First-principles data

| Crystal | Symmetry | Case | Theory | Remark | Result | lab value |
|---|---|---|---|---|---|---|
| MoSi2-type Ti2Pd | I4/mmm | +1.5% shear strain between [100] and [001] | PBEsol+DMFT | - | long-time d-shell moment in the paramagnet (maximum over sites) 0.109 μB; instantaneous d-shell moment (maximum over sites) 1.665 μB; mass enhancement factor 1.178 | - |
| Mo₂HfS₈ | C2/m, monoclinic | - | HSE06 hybrid DFT | - | density of states N(E) averaged over approximately E_F ± 0.4 eV 0.070 states/eV per atom | - |
| Fe₂In₂SbTe₃ | Imm2, orthorhombic | - | r2SCAN meta-GGA | doubtful: it includes the strain energy of another functional's geometry | formation energy from the elements 0.1 eV atom⁻¹ | - |
| alpha-MoCl₄ | C2/m, monoclinic | cell parameters taken from NbCl₄ | r²SCAN+rVV10 | - | density of states N(E) averaged over approximately E_F ± 0.2 eV 0.394 states/eV per atom; near-E_F spin polarization 99.98 %; maximum local spin moment 0.834 μB | - |
| ScGe₂ | Cmcm, orthorhombic | biaxial ε_∥ = -2.4%, (001) plane | r2SCAN meta-GGA | - | mean atomic volume 18 Å³ per atom | - |
| PbO | Fm3̄m, cubic | - | optPBE-vdW | - | mean atomic volume 18 Å³ per atom | PbO (P4/nmm): volume 19.64 Å³/atom (diffraction) |
| PtVTiTe₆ | Cm, monoclinic | - | r²SCAN+D3(BJ) | - | average nearest-neighbor distance at the 3-coordinate Te site 2.727 Å | - |
| AgC₄P₃ | Ima2, orthorhombic | - | r²SCAN+D3(BJ) | - | formation energy from the elements 0.9 eV atom⁻¹ | - |
| Pb₃Hg₂S₄Se | I4̄m2, tetragonal | - | LAK | - | calculated lowest direct bandgap 1.257 eV | - |
| GeO₂ | C2/m, monoclinic | - | HSE06 hybrid DFT | - | mean atomic volume 22 Å³ per atom | GeO2 (P42/mnm): volume 9.26 Å³/atom (diffraction) |
| InRh₂Mn | P4/mmm, tetragonal | biaxial ε_∥ = +1%, (001) plane | AM05 | - | density of states N(E) averaged over approximately E_F ± 0.2 eV 0.736 states/eV per atom; average Fermi velocity 2.370 10⁵ m/s; near-E_F spin polarization 66.34 %; maximum local spin moment 3.652 μB | - |
| MnCo2Al | Fm-3m | - | DFT (PBEsol) | - | magnetic moment 1.0 μB/atom | saturation moment per atom 1.01 μB (bulk) |
| InIr₄Y₂Ge₃ | P4̄m2, tetragonal | - | PET-OMat-S (machine-learned potential) | - | formation energy from the elements -0.7 eV atom⁻¹ | - |
| AlAuSc | P6̄2c, hexagonal | (101̄0) in-plane biaxial strain of +1.6%, no out-of-plane cell relaxation | HSE06 hybrid DFT | doubtful: the k-mesh, or the interpolation on it, may be too coarse | E_strain 7.237 meV/atom | - |
| ordered Zn₀.₅Cd₀.₅O₂ | P2₁/c, monoclinic | - | HSE06 hybrid DFT | - | calculated lowest direct bandgap 3.911 eV | - |
| Ni₄PtCo | C2/m, monoclinic | - | OFR2 | - | calculated band gap 0.0 eV | - |